First-principles data

crystal, symmetry, case, theory, remark, result, measured
AlYO3, P3m1, -, GGA-PBEsol, -, elastic Debye temperature 401.0 K, -
double perovskite Ba₂ScTaO₆, No. 225, -, GGA-PBE, -, calculated smallest direct gap 2.987 eV, "band gap 4.66 eV (powder, diffuse reflectance)"
Al1 B1 N2, No. 187, -, DFT-LDA, -, calculated band gap 3.0 eV, -
AlB2, P6/mmm, -, MACE-MPA-0 (machine-learned potential), -, energy of formation -0.1 eV/atom, formation enthalpy -16 kcal/mol (298 K)
Se5 Te1, No. 5, at 3 GPa, GGA-PBE, without LO-TO splitting, top optical phonon 204 cm-1, -
C1 O2, No. 180, -, r2SCAN+D3(BJ), without LO-TO splitting, top optical phonon 1267 cm-1, "C1 O2 (alpha-C1 O2 (cubic), Pa-3): highest zone-centre phonon 2344 cm⁻¹ (film, 65 K, infrared transmission spectroscopy)"
ordered Ge₀.₇₅Si₀.₂₅, No. 115, -1% uniaxial strain along [001], Tersoff (force field), without LO-TO splitting, top optical phonon 439 cm-1, -
Al1 In5 N5 P1, No. 156, -, MACE-MPA-0 (machine-learned potential), -, lowest optical phonon at the zone centre (negative if imaginary) 32.84 cm⁻¹, -